Lattice constant a: theory against experiment

hexagonal Nd2O3. Calculations give 3.754 Å with PBEsol. In the lab it is 3.84 Å (La2O3 type (D5_2), high-temperature form).

Co2Al5 (P63/mmc). Calculations give 7.542 Å with HSEsol, 7.674 Å with PBE, 7.606 Å with r2SCAN, 7.586 Å with HSE06, 7.54 Å with LDA, 7.716 Å with revPBE, 7.609 Å with PBEsol and 7.6 Å with r2SCAN+rVV10. Measurements give 7.656 Å.

LiPrGe (P-62m). Calculations give 7.105 Å with PBEsol. Experiment gives 7.316 Å (modified Fe2P type).

Chevrel-phase Mo3S4. Calculations give 9.239 Å with r2SCAN. In the lab it is 9.2 Å (diffraction).

Zr5Te4 (I4/m). Calculations give 10.86 Å with r2SCAN. Experiment gives 10.766 Å (293 K, diffraction).

CrOF3 (P41). Calculations give 5.153 Å with r2SCAN and 5.4 Å with HSE06. Measurements give 5.174 Å.

antiperovskite Sc3TlC. Calculations give 4.544 Å with r2SCAN, 4.503 Å with PBEsol and 4.556 Å with PBE. In the lab it is 4.517 Å (cubic antiperovskite) and 4.51 Å (powder).

cubic double perovskite Cs2AgInBr6. Calculations give 11.21 Å with PBE, 10.91 Å with PBEsol and 11.06 Å with r2SCAN. In the lab it is 11 Å (cubic double perovskite, powder, XRD).

YGe2 (P6/mmm). Calculations give 4.363 Å with r2SCAN, 4.345 Å with PBEsol and 4.305 Å with LDA. In the lab it is 3.935 Å (AlB2 type).

GdTlTe2 (R-3m). Calculations give 4.396 Å with PBEsol. Experiment gives 4.49 Å (α-NaFeO2 type).

SrIn2P2 (P63/mmc). Calculations give 4.093 Å with PBEsol, 4.123 Å with r2SCAN and 4.154 Å with PBE. Experiment gives 4.095 Å (hexagonal layered, single crystal, quoted from earlier crystal growth work).

HoBi2O4Cl (P4/mmm). Calculations give 3.84 Å with PBEsol. In the lab it is 3.849 Å (diffraction).

NiAs-type NiTe (P63/mmc). Calculations give 3.99 Å with r2SCAN, 3.972 Å with PBEsol and 4.028 Å with PBE. Experiment gives 3.96 Å (NiAs type (B8)).

Ba8Sb4OH2 (I4/mmm). Calculations give 5.214 Å with r2SCAN and 5.175 Å with PBEsol. Measurements give 5.153 Å (X-ray diffraction).

trigonal GdH3. Calculations give 6.352 Å with PBEsol. Experiment gives 3.73 Å (hexagonal, metal-sublattice pseudo-cell, H/M 2.9-3.0, X-ray diffraction) and 6.466 Å (diffraction).

rutile ZnF2 (P42/mnm). Calculations give 4.801 Å with PBE, 4.736 Å with PBE0, 4.63 Å with LDA, 4.719 Å with PBEsol, 4.747 Å with optB88-vdW, 4.74 Å with HSE06, 4.724 Å with r2SCAN-L and 4.759 Å with PBE+D3. Measurements give 4.73 Å (C4 (rutile) type), 4.703 Å (296 K), 4.703 Å (tetragonal) and 4.7 Å (rutile).